{"formula": "α-cristobalite GeO2", "xc": "SevenNet-0 (machine-learned potential)", "V/N [Å^3/atom]": 15.8, "measured": "GeO2 (P42/mnm): volume = 9.26 Å³/atom (diffraction)"}
{"formula": "NiCo2Si6", "sg": "#139", "xc": "PBE", "V/N [Å^3/atom]": 12.9}
{"formula": "AlNiCoFe", "sg": "#99", "xc": "PET-OMat-S (machine-learned potential)", "V/N [Å^3/atom]": 11.8}
{"formula": "NiCoSi2", "sg": "#26", "xc": "PBE", "V/N [Å^3/atom]": 12.0}
{"formula": "Cs2LiGaH5F", "sg": "Cm", "xc": "PBEsol", "V/N [Å^3/atom]": 16.1}
{"formula": "ordered Sr0.5Ca0.5Br2", "sg": "#166", "xc": "PBE", "V/N [Å^3/atom]": 32.6}
{"formula": "Ni2Pd3PtSi3", "sg": "#38", "xc": "PBEsol", "V/N [Å^3/atom]": 13.0}
{"formula": "PtFeSr2O6", "sg": "#123", "xc": "SevenNet-l3i5 (machine-learned potential)", "V/N [Å^3/atom]": 12.7}
{"formula": "Cu6Ag", "sg": "#12", "xc": "r2SCAN", "V/N [Å^3/atom]": 12.3}
{"formula": "Hg2La", "sg": "#191", "xc": "PET-MAD-S 1.6 (machine-learned potential)", "V/N [Å^3/atom]": 26.5, "measured": "volume = 25.83 Å³/atom (diffraction)"}
{"formula": "cubic SnTe", "xc": "SevenNet-l3i5 (machine-learned potential)", "V/N [Å^3/atom]": 33.0, "measured": "volume = 31.45 Å³/atom (diffraction)"}
{"formula": "GaAl3Sr", "sg": "#119", "xc": "PET-OMat-S (machine-learned potential)", "V/N [Å^3/atom]": 22.3}
{"formula": "Al2InP2As", "sg": "Cm", "xc": "PBE", "V/N [Å^3/atom]": 23.4}
{"formula": "ordered ZnSn0.25Si0.25Ge0.5N2", "sg": "#1", "xc": "PBE+D3(BJ)", "V/N [Å^3/atom]": 11.8}
{"formula": "ordered Bi2Se0.5S2.5", "sg": "#6", "xc": "PBE+D3(BJ)", "V/N [Å^3/atom]": 26.0}
{"formula": "TlLiGe", "sg": "#186", "xc": "MACE-MPA-0 (machine-learned potential)", "V/N [Å^3/atom]": 23.0}
{"formula": "ScGaO3", "sg": "R-3", "xc": "PBEsol", "V/N [Å^3/atom]": 10.8}
{"formula": "NbP", "sg": "I41md", "xc": "PBE", "V/N [Å^3/atom]": 16.1}
{"formula": "HfO2", "sg": "Pca21", "xc": "r2SCAN", "V/N [Å^3/atom]": 11.0, "measured": "HfO2 (P21/c): volume = 11.53 Å³/atom (diffraction)"}
{"formula": "GeSi3", "sg": "P3m1", "xc": "MACE-MPA-0 (machine-learned potential)", "V/N [Å^3/atom]": 21.2}
{"formula": "ordered SnS0.5Se0.5", "sg": "#166", "xc": "MACE-MPA-0 (machine-learned potential)", "V/N [Å^3/atom]": 26.4}
{"formula": "Al2NP", "sg": "#156", "xc": "LDA", "V/N [Å^3/atom]": 14.6}
{"formula": "Hg2GeSe4", "sg": "#5", "xc": "LDA", "V/N [Å^3/atom]": 25.2, "measured": "Hg2GeSe4 (I-4): volume = 25.87 Å³/atom (150 K, diffraction)"}
{"formula": "W3SiGe5", "sg": "Fmm2", "xc": "PBE", "V/N [Å^3/atom]": 15.1}